Simulation summary

| formula | space group | case | theory | remark | result | measured |
|---|---|---|---|---|---|---|
| UO3(1 0 0) slab | Pm-3m | - | r2SCAN | - | surface energy σ 0.51 J/m2 | - |
| Be3SeS2 | Pmn21 | - | HSE06 | - | E_f -1.10 eV per atom | - |
| Cs6Ta5SbSi6S30 | P1 | - | HSEsol | - | volume per atom 26.0 A^3/atom | - |
| Nb5Se2S2 | P42/n | - | r2SCAN | - | net magnetization 0.00 μ_B/atom | - |
| Ti3B8O6N8 | P3 | - | r2SCAN | - | volume per atom 10.5 A^3/atom | - |
| MgNi2O3 | Fm-3m | - | HSE06 | the magnetic order is undecided | maximum on-site magnetic moment 1.70 μB; saturation magnetic polarisation Js 0.28 T; energy gain of the FM state over the most stable alternative spin configuration -60 meV per magnetic atom | - |
| TlV8Se14S2 | P2/m | - | r2SCAN | the magnetic order is undecided | net magnetization 0.39 μ_B/atom | - |
| Ge4Te3S | R3m | - | r2SCAN+D4 | - | volume per atom 26.8 A^3/atom | - |
| SrCa2SnTe4 | I4/mmm | - | r2SCAN+rVV10 | - | compression modulus 41 GPa | - |
| La2SnTe | R-3m | - | r2SCAN | - | compression modulus 49 GPa | - |
| Pt2Hf8N7 | R3m | - | r2SCAN | - | compression modulus 243 GPa | - |
| ZnRhO3(0 0 1) slab | C2/m | slab: large | r2SCAN | - | r²SCAN adsorption energy of O 3.65 eV; ΔE_ads(OOH) at the r²SCAN level 3.99 eV; r²SCAN adsorption energy difference ΔE_O − ΔE_OOH -0.34 eV | - |
| RuTeS | P213 | neutral Te vacancy | r2SCAN+rVV10 | - | change in total supercell magnetisation on introducing a vacancy 0.00 μB | - |
| Ni2Ga3Sb | R3m | - | r2SCAN | - | E_f -0.29 eV per atom | - |
| CuGaHfS4 | P4122 | point defect Zn_{Cu} | a hydrogen-like model (on r2SCAN's band mass) | a hydrogen-like estimate | dopant donor ionisation energy from the conduction-band edge 0.01 eV; depth of the deepest CTL from the closest band edge 0.01 eV | - |
| KSc32As28Te8 | P-6m2 | - | r2SCAN+rVV10 | - | volume per atom 23.3 A^3/atom | - |
| GeS | P-3c1 | - | HSE06 | - | calculated energy gap 0.71 eV | GeS (Pnma): band gap = 1.8 eV (300 K) |
| Sn7As18 | R-3m | - | r2SCAN+rVV10 | - | rigidity modulus 23 GPa; Young's modulus of elasticity 57 GPa | - |
| Fe2AlB2 | I41/amd | - | r2SCAN | - | net magnetization 0.60 μ_B/atom | FeAl0.5B (alloy, Cmmm): saturation moment per atom = 0.488 μB (5 K, SQUID saturation magnetization) |
| Sc5Se5S3(2 0 -1) slab | P21 | - | r2SCAN+rVV10 | - | work function 5.90 eV | - |
| RbZr4Cl5 | P2/c | - | r2SCAN+rVV10 | - | E_f -1.70 eV per atom | - |
| pyrite-type OsS2 | - | - | r2SCAN | - | compression modulus 208 GPa | - |
| GaAl3Te6 | P1 | (03-1) surface | r2SCAN+rVV10 | - | surface energy σ 0.49 J/m2 | - |
| TaNb2Ni9 | I4/mmm | - | r2SCAN | - | volume per atom 12.0 A^3/atom | - |